Simulation summary

| Formula | Space group | System | Method | Remark | top zone-centre optical mode [cm-1] | experiment |
|---|---|---|---|---|---|---|
| RhCoMnHf | F-43m | - | DFT (r2SCAN) | without LO-TO splitting | 210 | - |
| PdV2 | Fmmm | - | hybrid DFT (HSE06) | without LO-TO splitting | 315 | - |
| CoBr3 | C2/m | - | rVV10 | without LO-TO splitting | 276 | - |
| ordered Cd0.2Hg0.2Zn0.6S0.6Te0.4 | Cm | - | hybrid DFT (HSE06) | without LO-TO splitting | 308 | - |
| SrTiF5 | C2/c | at 1.5 GPa | hybrid DFT (HSE06) | without LO-TO splitting | 589 | - |
| LaRuBN | P4/nmm | - | MACE-MPA-0 (machine-learned potential) | without LO-TO splitting | 878 | - |
| CrB-type CaSi | - | uniaxial [100] strain of -2% | SevenNet-0 (machine-learned potential) | without LO-TO splitting | 291 | CaSi (Cmcm): highest zone-centre phonon 355.9 cm⁻¹ (film, micro-Raman at room temperature) |
| PtMoTi2 | Fm-3m | - | DFT (r2SCAN) | without LO-TO splitting | 267 | - |
| ordered In0.5Al0.5Sb | P-4m2 | +1.6% (001) biaxial strain | DFT (PBEsol) | without LO-TO splitting | 308 | - |
| alpha-V2O5 | Pmmn | shear strain of +1.5% between the [010] and [100] directions | r2SCAN+D3(BJ)-ATM | without LO-TO splitting | 1048 | unstrained V2O5 (Pmmn): highest zone-centre phonon 992 cm⁻¹ (Raman spectroscopy) |
| Sn5Sr | P6/mmm | fixed SrIn5 cell | DFT (PBEsol) | without LO-TO splitting | 150 | - |
| ordered TiPdCuIn0.5Al0.5 | P-4m2 | - | DFT (PBEsol) | without LO-TO splitting | 302 | - |
| ordered Rb2Se0.5Te0.5 | R-3m | -1.2% (11-20) biaxial strain | DFT (PBEsol) | without LO-TO splitting | 107 | - |
| Co2Al2Si | P-3m1 | - | HISS | without LO-TO splitting | 403 | - |
| InPt2TiCa | I-4m2 | - | PET-MAD-S 1.6 (machine-learned potential) | without LO-TO splitting | 233 | - |
| Sc2HfTe4 | Cmmm | - | SevenNet-0 (machine-learned potential) | without LO-TO splitting | 202 | - |